monoclinic GaIn$_3$P$_4$ in Cm, monoclinic | PET-OMat-S (machine-learned potential) | volume: 25.0 Å³ per atom
GeSi6C in Pm, +1% biaxial strain in the (010) plane | PET-OMat-S (machine-learned potential) | volume: 18.2 Å³ per atom
trigonal AlGaHg$_2$O$_4$ in P-3m1, trigonal | MACE-MPA-0 (machine-learned potential) | volume: 13.2 Å³ per atom
WMo3S3Se5 in P3m1, +0.8% biaxial strain in the (0001) plane | PET-OMAD-S+D3(BJ) (machine-learned potential) | volume: 18.0 Å³ per atom
1T-PtSe2 in P-3m1, -1.5% biaxial strain in the (0001) plane | optB88-vdW (remark: doubtful: it relaxed to a cell whose proportions differ from the given one's by over 8%) | volume: 21.9 Å³ per atom [experiment: unstrained PtSe2 (P-3m1): volume 20.18 Å³/atom (diffraction)]
Th2PO2I in P4mm | DFT (PBEsol) | volume: 21.0 Å³ per atom
monoclinic Mo$_2$WS$_6$ in Cm, monoclinic, biaxially strained by -1.5% in the (001) plane | PBE+D3(BJ) | volume: 16.9 Å³ per atom
Rb2KCo2O4 in Fdd2 | PBE+U | volume: 17.0 Å³ per atom